Simulation summary

crystal & space group & system & lab value & method & remark & volume per atom [Å³ per atom] \\
\hline
wurtzite CdTe & P6$_{3}$mc, No. 186 & -0.8% biaxial strain in the (10-10) plane & unstrained CdTe (F-43m): volume = 34.01 Å³/atom (diffraction) & r2SCAN & - & 35.0 \\
CsAuF4 & P4/mmm & - & - & PBEsol & - & 19.5 \\
Nb$_{2}$Cr$_{3}$Mo$_{4}$ & P-3m1, No. 164 & - & - & PBEsol & - & 14.4 \\
CsAgAu2Se2 & C2/m & C2/m order with 33% unlike pairs & - & PBEsol & - & 30.6 \\
Bi12HfO20 & I23 & - & - & PET-OMAD-S (machine-learned potential) & - & 15.9 \\
Zn2In2GaGe & P1 & +0.8% biaxial strain in the (001) plane & - & HSE06 & doubtful: this method may have relaxed the cell to another structure than the given one & 20.6 \\
HfPt$_{2}$Se$_{5}$Te & P3m1, No. 156 & -1.5% biaxial strain in the (0001) plane & - & rVV10 & - & 23.8 \\
YPtSiGe & Cmcm & - & - & PBEsol & - & 18.5 \\
VWO$_{4}$ & Pmn2$_{1}$, No. 31 & - & - & r2SCAN & doubtful & 11.5 \\
titanite-type CaGe$_{2}$O$_{5}$ & C2/c, No. 15 & +1.2% biaxial strain in the (100) plane & unstrained CaGe2O5 (P1): volume = 11.28 Å³/atom (diffraction) & PBEsol & - & 11.6 \\
LaCdGa & P6$_{3}$/mmc, No. 194 & - & - & HSE06 & - & 25.8 \\
TaNb$_{2}$Si$_{2}$ & P4/mbm, No. 127 & -0.8% biaxial strain in the (110) plane & - & PBEsol & - & 15.4 \\
Fe$_{6}$ZnGe & P4/mmm, No. 123 & - & - & PBEsol & - & 11.6 \\
BaAg$_{2}$SiSe$_{2}$Te$_{2}$ & Fmm2, No. 42 & - & - & r2SCAN & - & 29.3 \\
Nb$_{4}$VRh$_{5}$ & P4/mmm, No. 123 & -0.75% biaxial strain in the (001) plane & - & PET-OMat-S (machine-learned potential) & - & 15.4 \\
CoAu$_{5}$ & Cmmm, No. 65 & - & - & PBEsol & not the ground state & 16.1 \\